DFT results

LDA gives In4Al2N4AsP (Cm, No. 8) (+1% uniaxial strain along [010]) a cell volume per atom of 16.8 Å^3/atom. rev-vdW-DF2 predicts that 3C-SiC (F-43m) has a calculated bandgap energy of 1.41 eV. As measured, it has a band gap of 2.3 eV (3C, indirect). HSE06@PBE predicts that GaAlO3 (gallium aluminum oxide) (Cm, No. 8) has a calculated bandgap energy of 5.06 eV. Measurements on GaAlO3 (alloy, R-3c) find a band gap of 6.45 eV (film, XPS energy-loss onset). r2SCAN predicts that cubic BaVO3 has a total magnetic moment per atom of 0.20 μB per atom. PBEsol predicts that Ba2PbWO6 (barium lead tungsten oxide) (I4/m, No. 87) has an enthalpy of formation of -2.43 eV per atom. SevenNet-l3i5 (machine-learned potential) predicts that Ti3V3Al2C4 (titanium vanadium aluminum carbide) (P3m1, No. 156) has a cell volume per atom of 11.9 Å^3/atom. r2SCAN predicts that K2TaVO6 (P4/mmm) has an enthalpy of formation of -2.63 eV per atom. EAM (force field) predicts that Fe9PtPd2 (P4/mmm) (-1% biaxial strain in the (001) plane) has a cell volume per atom of 12.4 Å^3/atom. SevenNet-0 (machine-learned potential) gives Pb2TiZrO6 (lead titanium zirconium oxide) (Pmm2, No. 25) (remark: without LO-TO splitting) a highest Γ-point phonon frequency of 714 cm⁻¹. rigid-ion Morse (force field) gives MgZn2O3 (magnesium zinc oxide) (Cm, No. 8) (+2.4% biaxial strain in the (100) plane, other dimensions held) an E_strained − E_unstrained of 12.55 meV atom⁻¹ and a half-trace of the in-plane stress tensor (compression negative) of 6.730 GPa. SevenNet-0 (machine-learned potential) predicts that the Fe-Co-Pt-Ni compound Fe6Co2PtNi3 (Pm, No. 6) (remark: without LO-TO splitting) has a highest Γ-point phonon frequency of 263 cm⁻¹. SevenNet-l3i5 (machine-learned potential) predicts that Hf3ZrSe8 (hafnium zirconium selenide) (Cmmm, No. 65) (remark: without LO-TO splitting) has a highest Γ-point phonon frequency of 218 cm⁻¹. PET-OMat-S (machine-learned potential) gives CdCuO2 (cadmium copper oxide) (P4/mmm, No. 123) an arithmetic mean of the Voigt and Reuss shear moduli of 31.07 GPa, a Young's modulus E in the Hill approximation of 86.78 GPa, an elastic stiffness coefficient c11 of 178.1 GPa, an elastic stiffness coefficient c12 of 118.8 GPa, an elastic stiffness coefficient c13 of 118.7 GPa and an elastic stiffness coefficient c33 of 190.6 GPa. PBE gives Sc3AlN4 (scandium aluminum nitride) (C2/m, No. 12) (at 6 GPa) a cell volume per atom of 10.5 Å^3/atom. WC gives a sheet of molybdenum ditelluride (MoTe2) (-1.6% biaxial strain in its plane) a D(E) averaged from about 0.2 eV below to about 0.2 eV above E_F of 0.235 states/eV per atom, an E_strained − E_unstrained of 7.330 meV atom⁻¹ and an avg. in-plane σ_2D (tension > 0) of -2.063 N/m. PET-OMat-S (machine-learned potential) predicts that AgCrTe2 (silver chromium telluride) (P-3m1, No. 164) has a lowest zone-center optical phonon frequency (negative if imaginary) of 58.12 cm⁻¹.